compound; symmetry; system; functional; remark; result; observed
Li7Ni3; C2/m; -; PBEsol; -; density of states within about 0.2 eV of the Fermi level 0.535 states/eV per atom; -
RaFe2Bi2; I4/mmm; -; HSE06; -; "density of states within about 0.2 eV of the Fermi level 0.297 states/eV per atom; spin polarisation near the Fermi level -13.77 %; largest spin moment on one atom 3.046 μB"; -
VRh; P4/mmm; at 9 GPa; PBEsol; -; "density of states within about 0.2 eV of the Fermi level 1.031 states/eV per atom; mean Fermi velocity 4.627 10⁵ m/s"; -
intermetallic Cu4AuIn; #12; -; PBEsol; -; density of states within about 0.2 eV of the Fermi level 0.300 states/eV per atom; -
titanium chromium antimonide (Ti6CrSb2); #38; -; OFR2; -; density of states within about 0.2 eV of the Fermi level 1.064 states/eV per atom; -
Bi-IV; Cmce; +1.5% uniaxial strain along [001]; HSE06; -; "density of states within about 0.2 eV of the Fermi level 0.480 states/eV per atom; uniaxial stress, positive in tension 1.030 GPa"; -
intermetallic FeCo2Pt; #123; -; PBEsol; -; "density of states within about 0.2 eV of the Fermi level 1.032 states/eV per atom; mean Fermi velocity 3.196 10⁵ m/s; spin polarisation near the Fermi level -45.37 %; largest spin moment on one atom 2.729 μB; orbital moment of the most magnetic element 0.063 μB"; -
intermetallic HfTa2Zn3; #123; -; HSE06; -; density of states within about 0.2 eV of the Fermi level 0.389 states/eV per atom; -
ordered TiSi0.5Ge1.5; #5; -; r2SCAN; -; density of states within about 0.2 eV of the Fermi level 0.335 states/eV per atom; -
MnVB6; Cm; -; PBEsol; -; "density of states within about 0.2 eV of the Fermi level 0.299 states/eV per atom; spin polarisation near the Fermi level 0.28 %; largest spin moment on one atom 0.720 μB"; -
Ru2Ni3Al3Si2; Amm2; -; HISS; -; density of states within about 0.2 eV of the Fermi level 0.169 states/eV per atom; -
intermetallic IrCoIn2; #123; -; WC; -; "density of states within about 0.2 eV of the Fermi level 0.398 states/eV per atom; mean Fermi velocity 4.826 10⁵ m/s; spin polarisation near the Fermi level 16.60 %; largest spin moment on one atom 0.666 μB"; -
palladium nickel silicide (PdNi2Si2); #139; at 6 GPa; WC; -; density of states within about 0.2 eV of the Fermi level 0.592 states/eV per atom; -
zirconium nickel silicide (ZrNi2Si2); #139; biaxially strained by +1% in the (100) plane; r2SCAN+SOC; -; density of states within about 0.2 eV of the Fermi level 0.569 states/eV per atom; -
intermetallic InGa2; #139; [100] axis strained uniaxially by +3%; HSEsol; doubtful: the k-mesh, or the interpolation on it, may be too coarse; "density of states within about 0.2 eV of the Fermi level 0.313 states/eV per atom; mean Fermi velocity 13.50 10⁵ m/s"; -
intermetallic Au5Pd; #123; -; BLYP; -; density of states within about 0.2 eV of the Fermi level 0.308 states/eV per atom; -
Ni6CuGe; P-6m2; +3% uniaxial strain along [1-100], other dimensions held; r2SCAN; -; "density of states within about 0.2 eV of the Fermi level 0.949 states/eV per atom; spin polarisation near the Fermi level -59.74 %; largest spin moment on one atom 0.457 μB"; -
lanthanum tin carbide (La3SnC2); #139; -; AM05; -; density of states within about 0.2 eV of the Fermi level 0.397 states/eV per atom; -
D03 Fe3Ge; -; [111] axis strained uniaxially by +1.5%; WC; -; "density of states within about 0.2 eV of the Fermi level 0.750 states/eV per atom; mean Fermi velocity 2.858 10⁵ m/s; spin polarisation near the Fermi level -21.77 %; largest spin moment on one atom 2.560 μB; energy relative to the unstrained cell 2.608 meV/atom; uniaxial stress, positive in tension 4.866 GPa"; unstrained Fe3Ge (Pm-3m): ordered moment = 2.2 μB (for Fe, by magnetisation measurements)
intermetallic MoPtGa; #65; [100] axis strained uniaxially by -1%; MS-PBEl; -; density of states within about 0.2 eV of the Fermi level 0.525 states/eV per atom; -
Ti3NbC2N2; #160; [11-20] axis strained uniaxially by -4.5%; BEEF-vdW; -; density of states within about 0.2 eV of the Fermi level 0.375 states/eV per atom; -
PdPtCu2O4; P2/m; -3% uniaxial strain along [001], other dimensions held; PBEsol; -; "density of states within about 0.2 eV of the Fermi level 0.703 states/eV per atom; uniaxial stress, positive in tension -16.36 GPa"; -
Pr2Fe2O3Se2; #139; biaxially strained by -1.5% in the (001) plane; PBEsol; doubtful; density of states within about 0.2 eV of the Fermi level 2.183 states/eV per atom; -
intermetallic VCuAl; #129; (100) biaxial strain, ε∥ = -1.5%, ε⊥ = 0; WC; -; density of states within about 0.2 eV of the Fermi level 0.550 states/eV per atom; -